[DFT-PBEsol] Fe3Zn [Pm-3m] (remark: without LO-TO splitting): highest phonon wavenumber at q = 0 (without LO–TO splitting) = 306 1/cm
[DFT (r2SCAN)] SnGe2O6 [P1], P1 order with 67% unlike pairs: theoretical density = 4.519 g/cm³, average nearest-neighbor distance ⟨d_NN⟩ = 1.769 Å
[DFT (r2SCAN)] Y2ScInN4 [P2/m]: average electron effective mass = 0.32 m_e
[DFT (r2SCAN)] lithium lutetium chromium oxide LiLuCr3O8 [P3m1]: total magnetic moment per atom = 0.46 μB per atom
[GW (G₀W₀@PBE)] HgAs2O6 [P-31m]: computed E_g = 2.23 eV
[DFT-PBE] δ-TaN [Fm-3m] (remark: without LO-TO splitting): highest phonon wavenumber at q = 0 (without LO–TO splitting) = 395 1/cm
[DFT (r2SCAN)] WSiC2 [P3m1], P3m1 order with 38% unlike pairs: mean atomic volume = 11.6 Å^3/atom
[LDA (VWN)] indium aluminum oxide InAlO3 [Pm-3m], under 8 GPa pressure: N(E) within ~0.2 eV of E_F = 0.253 states/eV per atom
[DFT-PBE] tin lanthanum niobium oxide Sn2LaNbO6 [C2/m]: mean distance between the tin site and the 5 closest atoms = 2.489 Å
[PET-OMAD-S (machine-learned potential)] MoWCSi [Pmm2], biaxially strained by +1% in the (100) plane: mean atomic volume = 12.8 Å^3/atom
[AM05] SrHF [F-43m]: mean atomic volume = 16.2 Å^3/atom
[PET-MAD-S 1.6 (machine-learned potential)] yttrium scandium indium nitride YSc2InN4 [P2/m] (remark: without LO-TO splitting): highest phonon wavenumber at q = 0 (without LO–TO splitting) = 620 1/cm
[rigid-ion Morse (force field)] ordered Mg0.5Zn0.5O [R-3m], under uniaxial strain of -1.6% in the [1-100] direction: energy relative to the unstrained structure = 2.080 meV per atom, axial stress under uniaxial loading (tensile positive) = -4.494 GPa
[DFT-PBEsol] cinnabar-type HgTe: compression modulus = 32 GPa; vs observed: HgTe (F-43m): bulk modulus 42.3 GPa
[DFT-PBEsol] Zn3S2Se [Imm2], biaxially strained by -3% in the (010) plane: computed E_g = 1.65 eV
[WC] In3As2Sb [I-4m2]: mean atomic volume = 30.6 Å^3/atom
[GW (G₀W₀@PBE)] ordered MgS0.5Se0.5 [P3m1]: computed E_g = 4.47 eV
[DFT (LDA)] Ba2OS [R-3m], +2% (0001) biaxial strain, out-of-plane dimension fixed: energy relative to the unstrained structure = 8.132 meV per atom, mean in-plane stress σ_∥ (positive = tensile) = 2.649 GPa
[MACE-MPA-0 (machine-learned potential)] PbSn [R-3m], +3% biaxial strain in the (10-10) plane, other dimensions held: energy relative to the unstrained structure = 14.67 meV per atom, mean in-plane stress σ_∥ (positive = tensile) = 2.439 GPa
[GFN1-xTB (tight binding)] ordered Si0.5Ge0.5 [P3m1]: mean atomic volume = 23.0 Å^3/atom
[MACE-MPA-0 (machine-learned potential)] KYMo2O6 [P4/mmm] (remark: without LO-TO splitting): highest phonon wavenumber at q = 0 (without LO–TO splitting) = 615 1/cm
[SCAN] Al3P2N [Cmc21] (remark: doubtful: it includes the strain energy of another functional's geometry): heat of formation = -0.95 eV per atom
[DFT-PBE] strontium lead hafnium oxide SrPbHf2O6 [I-42m] (remark: doubtful: it includes the strain energy of another functional's geometry): heat of formation = -2.89 eV per atom
[mBJ] ordered In0.5Al0.5Sb [P-4m2], under uniaxial strain of -0.5% in the [100] direction: computed E_g = 1.18 eV
[DFT (LDA)] Sn3PtS8 [C2/m]: computed E_g = 0.56 eV
[PET-MAD-S 1.6 (machine-learned potential)] RbAsTe2 [P4/mbm]: G_H = 7.55 GPa, isotropic Young's modulus in the Voigt–Reuss–Hill (VRH) scheme = 19.68 GPa, elastic constant C11 = 20.14 GPa, elastic constant C12 = 14.03 GPa, elastic constant C13 = 7.67 GPa, elastic constant C33 = 59.65 GPa
[SevenNet-l3i5 (machine-learned potential)] PtSn [Pm-3m]: G_H = 1.25 GPa, isotropic Young's modulus in the Voigt–Reuss–Hill (VRH) scheme = 3.73 GPa, elastic constant C11 = 120.9 GPa, elastic constant C12 = 114.2 GPa, elastic constant C44 = 0.55 GPa, ν (Hill average) = 0.495
[DFT (r2SCAN)] WZ GaAs: computed E_g = 0.94 eV; vs observed: GaAs (cubic, F-43m): band gap 1.4 eV (298 K)
[DFT-PBE] Y6AlC2Pb [P4/mmm], biaxially strained by -3% in the (001) plane (remark: doubtful: it includes the strain energy of another functional's geometry): energy relative to the unstrained structure = 68.14 meV per atom
[optB86b-vdW] C54 TiGe2 [Fddd]: N(E) within ~0.2 eV of E_F = 0.362 states/eV per atom
[HSE06@PBE] HfPb2GeSi2N8 [Cm], constrained to the Sn2HfGeSi2N8 lattice: computed lowest direct band-gap energy E_dir = 1.525 eV
[DFT-PBEsol] YPtBi intermetallic [F-43m]: unit-cell parameter a = 6.644 Å, theoretical density = 11.16 g/cm³, average nearest-neighbor distance ⟨d_NN⟩ = 2.877 Å; vs observed: a = 6.65 Å (half-Heusler, powder X-ray diffraction)